Simulation summary

Task: estimate the HSE06+D3(BJ)-ATM result for the rhombohedral GaIn$_{3}$As$_{4}$(11-20) surface (R3m, no. 160) (t$_{film}$ = 8.6 Å).
Answer: calculated smallest direct gap 1.438 eV
In the lab, bulk In0.75Ga0.25As (alloy, F-43m) shows a band gap of 0.57 eV (12 K, band-to-band photoluminescence peak).

Q: What does HSE06 give for the sphalerite ZnTe(110) surface (t$_{film}$ = 8.6 Å)?
A: The calculated smallest direct gap is 2.783 eV.
In experiments on bulk ZnTe (F-43m), the band gap is 2.3 eV (bulk).

Task: estimate the GLLB-SC result for vacancy-ordered double perovskite Cs$_{2}$PtBr$_{6}$.
Answer: calculated smallest direct gap 2.537 eV
Experiment gives it an optical gap of 1.88 eV (powder).

Task: estimate the PBE+D3(BJ) result for rhombohedral HgZnTe$_{2}$ (R3m, no. 160) (remark: doubtful: the gap is so narrow that the bands may be crossed or inverted).
Answer: calculated smallest direct gap 0.032 eV

Task: estimate the r2SCAN result for the trigonal GaAlBi$_{2}$(11-20) surface (P3m1, no. 156) (t$_{film}$ = 11.2 Å).
Answer: calculated smallest direct gap 0.613 eV

Task: estimate the HSE06 result for cubic NaAsF$_{6}$ (Fm-3m, no. 225).
Answer: calculated smallest direct gap 7.582 eV

Q: What does MS2 give for the orthorhombic AlGaPAs(010) surface (Pmc2$_{1}$, no. 26) (t$_{film}$ = 6.8 Å)?
A: The calculated smallest direct gap is 1.654 eV.

Q: What does HSE06@PBE give for the hexagonal CdSe(11-20) surface (t$_{film}$ = 6.5 Å)?
A: The calculated smallest direct gap is 2.587 eV.
Experimentally, bulk CdSe (wurtzite, P63mc) has a band gap of 1.73 eV.

Task: estimate the PBE0@PBE result for the zincblende SiGe(110) surface (7.9 Å layer with hydrogen surface passivation).
Answer: calculated smallest direct gap 2.495 eV

Task: estimate the PBEsol result for the trigonal In$_{2}$PSb(11-20) surface (P3m1, no. 156) (t$_{film}$ = 6.6 Å).
Answer: calculated smallest direct gap 1.024 eV

Task: estimate the HSE06 result for a freestanding sheet of monoclinic Sn$_{4}$S$_{7}$Se (Pm, no. 6) (2L).
Answer: calculated smallest direct gap 2.039 eV

Task: estimate the HSE06@PBE result for the monoclinic SiO$_{2}$(100) surface (P2$_{1}$, no. 4) (t$_{film}$ = 13.1 Å).
Answer: calculated smallest direct gap 3.574 eV
In experiments on bulk SiO2 (P42/mnm), the optical gap is 8.75 eV (single crystal, 290 K, optical absorption threshold).